Within r2SCAN, orthorhombic Ge1 In2 N4 Zn1 (space group Pna21) is found to have a calculated density of 6.60 g/cm³, an energy relative to the most stable decomposition products of 17 meV atom⁻¹ and a cohesion energy of 3.86 eV per atom.
Within r2SCAN+U+rVV10, monoclinic lithium nickel oxide LiNi3O6 (space group C2/m) is found to have a formation energy of -1.03 eV per atom.
WTc3C2 (space group P-6m2) was studied in r2SCAN, where its calculated density equals 12.01 g/cm³, its energy relative to the most stable decomposition products equals 47 meV atom⁻¹, its cohesion energy equals 7.05 eV per atom and its D(E_F) equals 0.36 per eV per atom.
Within r2SCAN, Ta2Os6C (space group Fm-3m) is found to have a formation energy of -0.20 eV per atom.
Within HSE06, BeAlAsTe (space group Pmn21) is found to have a calculated minimum direct band gap of 2.25 eV.
monoclinic platinum molybdenum oxide Pt2MoO7 (space group P21/c) was studied in PBEsol, where its magnetic moment per atom equals 0.00 μB/atom.
Within r2SCAN, a (11-20)-oriented surface of rhombohedral BiAlO3 (remark: perhaps lowered by a distortion) is found to have a specific surface energy of 0.98 J m-2.
orthorhombic manganese phosphide was studied in r2SCAN+rVV10, where its highest magnetic moment on any atom equals 2.19 Bohr magnetons, its μ_0M equals 0.00 T, its magnitude of the spin polarisation of the Fermi-level density of states equals 0.00 % and its ferromagnetic stabilization energy relative to the lowest competing magnetic order equals -20.8 meV per magnetic atom. Measurements on it find an ordered moment of 1.29 μB (for Mn) and a saturation moment per atom of 0.65 μB (saturation moment per Mn atom).
Within r2SCAN+rVV10, monoclinic F4 O5 P2 Zr1 (space group P21/m) is found to have a formation energy of -3.02 eV per atom.
Within r2SCAN, triclinic copper zirconium ruthenium oxide Cu2ZrRuO6 (space group P1) is found to have a calculated minimum direct band gap of 0.45 eV.
cubic O1 S4 Sn1 Sr3 (space group Pa-3) was studied in r2SCAN, where its magnetic moment per atom equals 0.00 μB/atom.
FeO(OH) (space group Cm) was studied in r2SCAN+U+rVV10, where its magnetic moment per atom equals 0.00 μB/atom.
Within r2SCAN+U, trigonal indium gallium vanadium oxide InGaV2O6 (space group P-3m1) is found to have a calculated density of 5.60 g/cm³ and an energy relative to the most stable decomposition products of 58 meV atom⁻¹.
Within r2SCAN+rVV10, monoclinic tin tungsten oxide Sn2WO4 (space group P21/c) is found to have a magnetic moment per atom of 0.00 μB/atom.
Within r2SCAN, orthorhombic Ag1 F6 Na1 Si1 (space group Pnma) is found to have a calculated density of 4.07 g/cm³, an energy relative to the most stable decomposition products of 11 meV atom⁻¹ and a cohesion energy of 4.44 eV per atom.
triclinic calcium yttrium aluminum antimonide Ca3YAlSb4 (space group P1) (ISPIN = 1) was studied in r2SCAN, where its calculated density equals 4.38 g/cm³ and its cohesion energy equals 3.75 eV per atom.
Within r2SCAN+U, MnFeF5 (space group Cmcm) is found to have a magnetic moment per atom of 0.00 μB/atom.
V2O5 (space group Pnma) was studied in HSE06, where its calculated band gap E_g equals 3.56 eV. Experiment gives V2O5 (Pmmn) a band gap of 2.06 eV (powder, diffuse reflectance).
TiP2 (space group Pnma) was studied in r2SCAN+rVV10, where its formation energy equals -0.92 eV per atom.
Within r2SCAN, the (011) surface of MnP-type IrSi (space group Pnma) is found to have a WF of 4.82 eV. As measured, IrSi (Pnma) has a work function of 5.08 eV (photoemission in UHV).
Within G0W0@HSE06, hexagonal As5 F12 In3 (space group P63mc) (start: HSE06) is found to have a smallest direct quasiparticle gap from G0W0 on top of HSE06 of 4.08 eV and a G0W0 offset of the lowest direct gap above the band gap (HSE06 starting point) of 0.04 eV.
Within r2SCAN+rVV10, HfNiAs2 (space group R-3m) is found to have an atomic volume of 16.7 Å³ per atom.
Si2CO2 (space group P1) was studied in r2SCAN+rVV10, where its atomic volume equals 13.5 Å³ per atom.
orthorhombic manganese palladium hydride MnPd4H (space group Cmmm) (u: 5.1, double counting: fixed, bands: r2scan, kelvin: 600) was studied in r2SCAN+DMFT at 600 K with U = 5.1 eV and a fixed double counting, where its magnetic-ion contribution to the states at the poorer edge of the DMFT gap (0 if there is no gap or a wide band sets it) equals 0.00 %.
rhombohedral Mg3 N1 Te2 (space group R-3m) was studied in r2SCAN+rVV10, where its calculated density equals 3.92 g/cm³, its energy relative to the most stable decomposition products equals 107 meV atom⁻¹ and its cohesion energy equals 3.39 eV per atom.
cubic iron cobalt aluminum phosphide Fe4Co8Al3P (space group Pm-3m) was studied in r2SCAN, where its formation energy equals -0.39 eV per atom.
Ag2SiO3 (space group P212121) was studied in r2SCAN, where its magnetic moment per atom equals 0.00 μB/atom.
tetragonal magnesium selenide (space group P4/nmm) was studied in r2SCAN+rVV10, where its formation energy equals -1.32 eV per atom. In the lab, MgSe (NaCl type (B1), Fm-3m) shows a formation enthalpy of -272 kJ/mol (298 K).
orthorhombic lanthanum yttrium titanium oxide LaYTiO5 (space group Pnma) was studied in r2SCAN, where its atomic volume equals 14.4 Å³ per atom.
Within r2SCAN+rVV10, rhombohedral As2 Ba1 Ge2 In2 (space group R-3m) is found to have a calculated density of 5.66 g/cm³, an energy relative to the most stable decomposition products of 38 meV atom⁻¹, a cohesion energy of 3.65 eV per atom and a D(E_F) of 0.02 per eV per atom.
The (100) surface of CsRa4B3N6 (space group Im-3m) was studied in r2SCAN (remark: may be polar), where its specific surface energy equals 1.05 J m-2.
Within r2SCAN, Ba2SrSn6 (space group P-31m) is found to have a formation energy of -0.66 eV per atom.